Simulation summary

crystal & space group & case & lab value & theory & remark & cell volume per atom [Å^3/atom] \\
\hline
ordered NiBr$_{0.5}$Cl$_{1.5}$ & P1 & ordered, space group P1, 36% unlike pairs & - & rVV10 & doubtful: it relaxed to a cell whose proportions differ from the given one's by over 8% & 21.6 \\
ordered KSbTe$_{0.5}$Se$_{1.5}$ & P1 & - & - & r2SCAN & - & 35.6 \\
Ru$_{8}$Sn & I4/mmm & - & - & PET-OMat-S (machine-learned potential) & - & 14.6 \\
BaSrCoVO$_{6}$ & F$\bar{4}$3m & - & - & r2SCAN & - & 11.5 \\
ordered Cd$_{0.75}$Zn$_{0.25}$Se & P$\bar{4}$3m & - & - & PET-MAD-S 1.6 (machine-learned potential) & - & 27.2 \\
Mg$_{2}$RuH$_{6}$ & Fm$\bar{3}$m & at a pressure of 12 GPa & - & PET-OMat-S (machine-learned potential) & - & 7.1 \\
LiHF2 & R-3m & - & - & SevenNet-0 (machine-learned potential) & - & 8.9 \\
UNiP2 & P4/nmm & - & - & BEEF-vdW & doubtful & 16.1 \\
CsVN$_{2}$ & Fd$\bar{3}$m & +1% [110] uniaxial strain & - & PBEsol & - & 17.9 \\
ordered Hf$_{0.5}$Zr$_{0.5}$SSe & P3m1 & - & - & rVV10 & - & 24.4 \\
VMoNi$_{8}$ & P4/m & - & - & r2SCAN & - & 11.1 \\
Cu$_{4}$Cd$_{2}$HfSnS$_{8}$ & Amm2 & -0.8% [100] uniaxial strain & - & PET-MAD-S 1.6+D3(BJ) (machine-learned potential) & - & 20.7 \\
CO$_{2}$-III & - & - & CO2 (Pa-3): volume 14.82 Å³/atom (150 K, diffraction) & rVV10 & doubtful: two programs disagree under rVV10 & 14.0 \\
KAsSn$_{2}$O$_{6}$ & Amm2 & at a pressure of 6 GPa & - & PET-OMAD-S (machine-learned potential) & - & 12.9 \\
AlB$_{4}$N$_{5}$ & I$\bar{4}$m2 & (100) biaxial strain, ε = -0.5% & - & PBEsol & - & 6.6 \\
Ta$_{2}$Cu$_{3}$ & I4/mmm & - & - & r2SCAN & - & 14.2 \\
ordered Cs$_{3}$OCl$_{0.5}$Br$_{0.5}$ & Cmmm & - & - & r2SCAN & - & 37.2 \\
Ti2GaN & R-3m & - & - & r2SCAN+rVV10 & - & 12.8 \\
Hg2Zn2S3Te & Cm & - & - & SevenNet-l3i5 (machine-learned potential) & - & 25.7 \\
Rh$_{3}$ReAs$_{4}$ & Pm & (001) biaxial strain, ε = -2% & - & PBEsol & - & 15.1 \\
GdLa$_{3}$O & P4/mmm & - & - & HSE06 & - & 28.4 \\
Co$_{4}$Ni$_{3}$Cu & P2/m & -1% [010] uniaxial strain & - & SevenNet-l3i5 (machine-learned potential) & - & 10.9 \\
Cs$_{2}$RbMg$_{12}$As$_{9}$ & Cmmm & - & - & PBEsol & - & 26.2 \\
W$_{2}$Ta$_{3}$Ni & P4/mmm & - & - & r2SCAN & - & 16.0 \\
SrMnInP & P4/nmm & - & - & r2SCAN & - & 25.1 \\
Hf$_{3}$B$_{2}$ & P4/mbm & - & - & r2SCAN+SOC & - & 14.5 \\
MgSiCo$_{2}$ & Fm$\bar{3}$m & - & - & WC & - & 11.3 \\
Pd$_{3}$Cd$_{7}$ & Im$\bar{3}$m & - & - & r2SCAN & - & 21.0 \\
W$_{5}$Cr$_{4}$ & I4/mmm & - & - & SevenNet-0 (machine-learned potential) & - & 14.4 \\
Mo$_{3}$Sb & Pm$\bar{3}$n & (001) biaxial strain, ε = +3% & - & PET-MAD-S 1.6 (machine-learned potential) & - & 17.3 \\
Sn$_{3}$P$_{4}$ & P$\bar{4}$3m & - & - & B3LYP & - & 26.8 \\
PbZnSeTe & P2/m & - & - & r2SCAN & - & 26.4 \\